First-principles data

In experiments on unstrained Ta (Im-3m), the volume is 18.01 Å³/atom (diffraction). Calculations on Ta (Im-3m) (+1.5% biaxial strain in the (001) plane) with EAM (force field) yield a volume of 18.3 Å³ per atom.
Calculations on rhombohedral CuHP2O6 (R32, #155) with GGA-PBEsol yield a volume of 7.4 Å³ per atom.
With PET-OMAD-S (machine-learned potential), we obtain for monoclinic Zr2Nb3C2N3 (Cm, #8) (+4.5% strain applied along the [100] axis) a volume of 11.5 Å³ per atom.
With GFN1-xTB (tight binding), we obtain for hexagonal TiMoS4 (P-6m2, #187) (remark: doubtful: it relaxed to a cell whose proportions differ from the given one's by over 8%) a volume of 17.6 Å³ per atom.
Calculations on hexagonal Sr5Bi3 (P6_3/mcm, #193) (+2.25% strain applied along the [1-100] axis) with PET-OMAD-S (machine-learned potential) yield a volume of 37.6 Å³ per atom.
With PBE+D3(BJ), we obtain for trigonal HgSnSe3 (P3m1, #156) (+1.2% strain applied along the [11-20] axis) a volume of 25.3 Å³ per atom.
With WC, we obtain for TaNbC2 (P4/mmm) (-0.75% uniaxial strain along [110]) a volume of 11.0 Å³ per atom.
With PET-MAD-S 1.6 (machine-learned potential), we obtain for GaAl2BAs4 (Cm) a volume of 20.8 Å³ per atom.
Calculations on monoclinic GaAl3 (C2/m, #12) ((001) biaxial strain, ε = +3%) with PET-OMAD-S (machine-learned potential) yield a volume of 16.8 Å³ per atom.
With LDA, we obtain for In5PAs4 (I-4) (-1% uniaxial strain along [100]) a volume of 26.7 Å³ per atom.
With SevenNet-0 (machine-learned potential), we obtain for tetragonal La2TiInO6 (P4/mmm, #123) a volume of 13.5 Å³ per atom.
Calculations on trigonal In3GaSe2S2 (P3m1, #156) ((0001) biaxial strain, ε = -1.5%) with PBE+D3(BJ) yield a volume of 26.1 Å³ per atom.
Experiment gives LiTiS2 (P-3m1) a volume of 16.03 Å³/atom (diffraction). Calculations on 1T-LiTiS2 with SevenNet-0 (machine-learned potential) yield a volume of 16.0 Å³ per atom.
With GGA-PBEsol, we obtain for cubic Ru5Cu3 (Im-3m, #229) (at 4 gigapascals) a volume of 12.7 Å³ per atom.
Calculations on Ni2Cu3Al3 (C2/m) (-1.5% biaxial strain in the (010) plane) with LDA yield a volume of 11.5 Å³ per atom.
With MACE-MPA-0 (machine-learned potential), we obtain for TiSi2O6 (C222) (-1.5% biaxial strain in the (001) plane) a volume of 15.8 Å³ per atom.
Calculations on tetragonal Sr3TiRuO7 (I4mm, #107) with SevenNet-l3i5 (machine-learned potential) yield a volume of 13.4 Å³ per atom.
Calculations on monoclinic BaSrTi2O6 (Pm, #6) with GGA-PBEsol yield a volume of 12.3 Å³ per atom.
With revTPSS, we obtain for hexagonal Ge3Si (P6_3mc, #186) ((0001) biaxial strain, ε = -2.4%) a volume of 21.4 Å³ per atom.
With LDA, we obtain for CuCo2GaO4 (C2/m) (+2.4% biaxial strain in the (100) plane) a volume of 10.0 Å³ per atom.
With PBE+D3(BJ), we obtain for rhombohedral Al2B2N3As (R3m, #160) (at 3 gigapascals) a volume of 9.9 Å³ per atom.
With GFN1-xTB (tight binding), we obtain for tetragonal W7Nb (P-4m2, #115) (+0.8% strain applied along the [100] axis) a volume of 17.5 Å³ per atom.
When unstrained Ag (Fm-3m) is measured, the volume is 16.87 Å³/atom (diffraction). Calculations on 3C-Ag (+1% strain applied along the [001] axis) with GGA-PBEsol yield a volume of 16.6 Å³ per atom.
With GGA-PBEsol, we obtain for trigonal Sn6C5Ge (P3m1, #156) (at 4.5 gigapascals) a volume of 16.8 Å³ per atom.